Simulation summary

Ca2CrOsO6 [P21/c] by DFT (r2SCAN) -> volume 11.1 Å3/atom
full-Heusler Co<sub>2</sub>TiSi by DFT (r2SCAN) -> E<sub>form</sub> -0.69 eV atom⁻¹; vs experiment: formation enthalpy -245.6 kJ/mol, or -0.6364 eV/atom (powder, 298 K, high-temperature direct synthesis calorimetry)
MnCr2S4 [C2/m] by r2SCAN+rVV10 -> volume 17.1 Å3/atom; vs experiment: MnCr2S4 (Fd-3m): volume 18.45 Å³/atom (diffraction)
TlCuTe [P4/nmm, #129] by r2SCAN+rVV10 -> calculated band gap E<sub>g</sub> 0.00 eV
orthorhombic NaClO4 [Cmcm] by PBE0 -> calculated band gap E<sub>g</sub> 8.63 eV
RbBaBi [Pnma, #62] by DFT (r2SCAN) -> calculated density 4.97 g/cc, formation energy with respect to competing phases 7 meV atom⁻¹, cohesive energy 2.60 eV atom⁻¹
MnHAsO<sub>3</sub> [P2<sub>1</sub>, #4] by r2SCAN+U -> calculated density 3.60 g/cc, formation energy with respect to competing phases 33 meV atom⁻¹
Fr3SnBr5 [Pnma] by r2SCAN+rVV10 -> E<sub>form</sub> -1.60 eV atom⁻¹